First-principles data

Compound	Symmetry	Case	expt.	Method	Volume [Å³/atom]
hexagonal Li4O(O2)	P6_3mc	-	-	r2SCAN	8.3
monoclinic La2AlWN5	Cc	-	-	r2SCAN	15.1
orthorhombic TiSn3Sb5	Cmmm	-	-	r2SCAN+rVV10	26.4
triclinic Bi2RuO6	P-1	-	-	r2SCAN	13.1
orthorhombic CoAlB3O7(OH)	Cmce	-	-	r2SCAN	7.0
monoclinic FeTiAsSe2	C2/m	-	-	r2SCAN+rVV10	18.7
cubic Ba2AlOsO6	Fm-3m	-	-	r2SCAN	12.4
cubic La4CuIn12	Im-3m	-	-	r2SCAN	25.9
tetragonal RuNb3O10	I4/mmm	-	-	r2SCAN	13.8
orthorhombic LuB3O6	Pca2_1	-	-	r2SCAN	8.4
tetragonal IrCu2Ag	P4/nmm	-	-	r2SCAN	13.6
monoclinic ZnCr2ZrSe6	Cm	-	-	r2SCAN+rVV10	22.9
monoclinic InThMo2N5	P2	-	-	r2SCAN	12.9
tetragonal Zr4AlGe	I422	no spin	-	r2SCAN	20.5
tetragonal Sr7LaTi6V2N16	P4mm	-	-	r2SCAN	14.3
CaTi2Te5	P4/mmm	-	-	r2SCAN	29.1
trigonal Li8Tl4Bi3Sb	P-3m1	-	-	r2SCAN+rVV10	22.4
trigonal Cu3FeGaRh3O9	P3m1	-	-	r2SCAN+U+rVV10	11.3
Sn2VO4F	P21/c	-	-	r2SCAN+rVV10	13.4
monoclinic CoAu2Te5	P2/m	-	-	r2SCAN+rVV10	24.5
orthorhombic Cd2Zn3O5	Pmn2_1	-	-	r2SCAN	12.3
Sc5C3As	Cmcm	-	-	r2SCAN	15.5
LaNi2NO5	P-1	-	-	r2SCAN+U	12.3
orthorhombic MnF3	Pnma	-	MnF3 (C2/c): volume 12.55 Å³/atom (diffraction)	r2SCAN+U+rVV10	12.5